Calculated properties

Calculations on RhPd3 [I4/mmm] with r²SCAN yield a largest atomic moment of 1.31 μB, a magnetisation of 0.51 T, a size of the spin polarisation at Fermi level of 44 % and a lead of parallel spins over the best other order of 113 meV per magnetic atom.
Calculations on Mn3Ni9Ga3Al [P4/mmm] with r²SCAN yield a bulk modulus of 174 GPa.
With r²SCAN, we obtain for interstitial S in Mg2Si [Pnma] (remark: with the framework broken) a binding energy of one added S atom of 1.09 eV.
Calculations on LiSnSbSe3 [P21/c] with r2SCAN+rVV10 yield a volume of 25 Å³/atom.
Calculations on scheelite-type scandium vanadate [I41/a] with QSGW yield a least direct gap by QSGW of 4.94 eV. Experimentally, ScVO4 (I41/amd) has an optical gap of 3.49 eV (77 K, lowest band of the luminescence excitation spectrum).
With HSE06+D3, we obtain for the V_S× defect in BiAlS3 [Ama2] (S-rich) a defect formation energy of 2.8 eV.
With r2SCAN+rVV10, we obtain for Ag5Ga [P-62m] a shear modulus of 27 GPa and a Young's modulus of 74 GPa.
With r2SCAN+rVV10, we obtain for HgInGaSe4 [I-4] a bulk modulus of 36 GPa.